Calculated properties

With PET-OMAD-S (machine-learned potential), we obtain for MoIr (Pnma) a volume of 14.5 Å³/atom. Experimentally, MoIr (Pmma) has a volume of 14.64 Å³/atom (diffraction).
With PET-OMat-S (machine-learned potential), we obtain for Cs₂RuCl₅Br (I4mm) (-0.75% uniaxial deformation along [100]) a volume of 33.1 Å³/atom.
Calculations on BaZrN2 (R-3m) with SevenNet-0 (machine-learned potential) yield a volume of 16.3 Å³/atom.
Calculations on YCrRh6 (P4/mmm) with r2SCAN yield a volume of 14.7 Å³/atom.
With PET-OMat-S (machine-learned potential), we obtain for Fe₅Ni₆Al (Immm) (-0.75% uniaxial deformation along [001]) a volume of 11.3 Å³/atom.
Calculations on Sc3Ni2Ag (P4/mmm) (+1.2% biaxial strain in the (100) plane) with PET-OMAD-S (machine-learned potential) yield a volume of 16.7 Å³/atom.
Calculations on La₃Rh₄Ge₄ (Immm) (ε_biax = +3% in the (001) plane) with PET-OMAD-S (machine-learned potential) yield a volume of 20.3 Å³/atom.
With PET-MAD-S 1.6+D3(BJ) (machine-learned potential), we obtain for HfZr2Se6 (P-31c) a volume of 25.2 Å³/atom.
With MACE-MPA-0 (machine-learned potential), we obtain for Sn₄C₃O (R3̄m) a volume of 14.0 Å³/atom.
Calculations on Pd₂Co₃Ni₂ (R3m) with r2SCAN yield a volume of 12.1 Å³/atom.
Calculations on CoRuNi₄Zn₂C₂ (I4/mmm) with HSE06 yield a volume of 10.7 Å³/atom.
With PBEsol, we obtain for Co₄PdFe (Cm) a volume of 11.4 Å³/atom.
With rSCAN, we obtain for Ba₃GeO (Pm3̄m) a volume of 31.4 Å³/atom.
With EAM (force field), we obtain for TaTi₅Co₂ (P4̄m2) a volume of 16.3 Å³/atom.
With rVV10, we obtain for Sr₂Pd₄As₃Pb (P4̄m2) a volume of 22.2 Å³/atom.
With SevenNet-l3i5 (machine-learned potential), we obtain for ZrHf4Co (P4/mmm) (+1.2% uniaxial strain along [001]) a volume of 20.2 Å³/atom.
With PBEsol, we obtain for NaCaAs (F4̄3m) a volume of 27.1 Å³/atom.
Calculations on W₂MoCo₃ (Pmm2) with HISS yield a volume of 12.7 Å³/atom.
With r2SCAN, we obtain for Fe₄IrPdSi₂ (P4̄m2) a volume of 12.4 Å³/atom.
Calculations on TiRu₆Al₅ (Cmmm) with PBEsol yield a volume of 13.4 Å³/atom.
Calculations on V₂N (I4₁/amd) with r2SCAN yield a volume of 10.6 Å³/atom.
Calculations on Mo₂VReS₈ (Imm2) (ε_biax = +1.2% in the (010) plane) with rev-vdW-DF2 yield a volume of 17.8 Å³/atom.
With GAM, we obtain for KIrS₂ (P3̄m1) a volume of 20.7 Å³/atom.
With HSE06, we obtain for wolframite-type GaTaO₄ (ε_biax = +3% in the (001) plane) a volume of 11.0 Å³/atom.
With r2SCAN+D3(BJ), we obtain for C₁₀H₁₂P₂ (P1̄) a volume of 10.3 Å³/atom.
With MS-PBEl, we obtain for HfSi (F4̄3m) a volume of 27.9 Å³/atom. Experiment gives HfSi (Pnma) a volume of 16.97 Å³/atom (diffraction).
Calculations on Sr₂Cu₂O₅ (Pbam) (-2% uniaxial deformation along [001]) with r2SCAN+D3(BJ) yield a volume of 12.0 Å³/atom.
With PET-OMat-S (machine-learned potential), we obtain for Ta4Nb7 (P-1) a volume of 18.3 Å³/atom.
With SevenNet-0 (machine-learned potential), we obtain for CrHfF₆ (I4/mmm) (at 3 GPa) a volume of 17.1 Å³/atom.
With PBEsol, we obtain for matlockite-type BaFCl a volume of 22.8 Å³/atom. Experimentally, it has a volume of 23.56 Å³/atom (diffraction).
Calculations on BaAgF₆ (C2/m) with PBEsol yield a volume of 14.8 Å³/atom.
With rev-vdW-DF2, we obtain for LiCdBr₃ (C2/m) a volume of 29.3 Å³/atom.